Within r2SCAN meta-GGA, Al2CuTi (P4/mmm) is found to have a direction-averaged ρλ of 13.09 10⁻¹⁶ Ω m², a ρλ figure of merit for basal-plane transport of 15.33 10⁻¹⁶ Ω m², a ρλ product along [001] of 10.12 10⁻¹⁶ Ω m², a Poisson's ratio from the Hill-averaged bulk and shear moduli of 0.229, a longitudinal sound velocity v_l (polycrystalline) of 7.096 km s⁻¹ and a polycrystalline transverse sound velocity of 4.206 km s⁻¹.
In the lab, unstrained Cu (Fm-3m) shows a volume of 11.79 Å³/atom (293 K, diffraction). Within GFN1-xTB (tight binding), copper (Cu) (+2.25% (001) biaxial strain) is found to have a mean atomic volume of 14.1 Å^3/atom.
In the lab, unstrained BP (zincblende, F-43m) shows an electron mass of 0.67 m_e (300 K). zinc-blende boron phosphide (F-43m) (+1.2% (001) biaxial strain) was studied in DFT-LDA, where its average electron effective mass equals 0.32 m₀.
TiSiC2 (P3m1) was studied in GGA-PBEsol, where its lowest ω_opt(Γ) (< 0 if imaginary) equals 201.2 cm-1.
TaC2 (P6/mmm) was studied in GGA-PBE, where its theoretical band gap equals 0.00 eV.
In the lab, TiAl (P4/mmm) shows a resistivity of 31 μΩ cm (295 K). In the lab, TiAl (phase not stated) shows a resistivity of 48.5 μΩ cm (fused sample). TiAl (P-6m2) was studied in GGA-PBEsol, where its phonon-limited basal-plane resistivity at room temperature equals 41.71 uOhm cm, its e-ph resistivity at room temperature (I ∥ c) equals 72.10 uOhm cm, its electron-phonon coupling parameter equals 1.187 and its electronic mean free path at room temperature equals 2.053 nm.
B4PAsSb2 (I-42m) was studied in MS2, where its enthalpy of formation equals 0.09 eV per atom.
ScGaN2 (P3m1) (+2% biaxial strain in the (0001) plane, other dimensions held) was studied in GGA-PBEsol, where its E(ε) − E(0) equals 10.79 meV/atom and its average in-plane stress (σ_xx + σ_yy)/2 (tensile > 0) equals 6.989 GPa.